First-principles data

| Crystal | Symmetry | System | measured | Functional | Result |
|---|---|---|---|---|---|
| Sb2Se3 | Pnma | - | volume = 27.09 Å³/atom (diffraction) | PET-OMat-S+D3(BJ) (machine-learned potential) | atomic volume 26.4 Å3/atom |
| SnSi$_5$(010) surface | Imm2, no. 44 | 17.8-Å-thick slab passivated with hydrogen | - | WC | CBM depth below vacuum 3.68 eV |
| InGa$_2$As$_3$(010) surface | Imm2, no. 44 | film 6.1 angstroms in thickness | - | LDA | surface energy σ 0.79 J/m2 |
| Sn3Ge7 | Cm | - | - | SevenNet-l3i5 (machine-learned potential) | bulk modulus B$_0$ 54 GPa |